Computed values

Compound & Symmetry & Functional & Result & lab value \\
\hline
cubic Lu₆Co₁₉Ru₄ & F4̄3m & DFT (r2SCAN) & largest atomic moment 2.12 μB; magnetisation 0.98 T; size of the spin polarisation at Fermi level 56 %; lead of parallel spins over the best other order 30 meV per magnetic atom & - \\
rhombohedral K₇Ti₈Te₁₆ & R3̄m & r²SCAN+rVV10 & formation energy -1.01 eV per atom & - \\
trigonal LaCr₂B₃ & P3̄m1 & DFT (r2SCAN) & formation energy -0.34 eV per atom & - \\
tetragonal beryllium orthosilicate (Be₂SiO₄) & I4̄ & DFT (r2SCAN) & formation energy -2.90 eV per atom & Be2SiO4 (R-3): formation enthalpy -2117 kJ/mol (298 K, NIST-JANAF thermochemical tables) \\
monoclinic BaSbAs₂ & C2/m & r²SCAN+rVV10 & volume 29.7 Å³ per atom & - \\
monoclinic La₂NiO₅ & Cm & r²SCAN+U & density 6.66 g/cm³; energy above competing phases 78 meV/atom; states at Fermi level 0.10 per eV per atom & - \\
LaTiVO6 & P-1 & DFT (r2SCAN) & net magnetic moment 0.00 μB per atom & - \\
Sr2Ga2Te5 & Pna21 & DFT (r2SCAN) & volume 35.1 Å³ per atom & - \\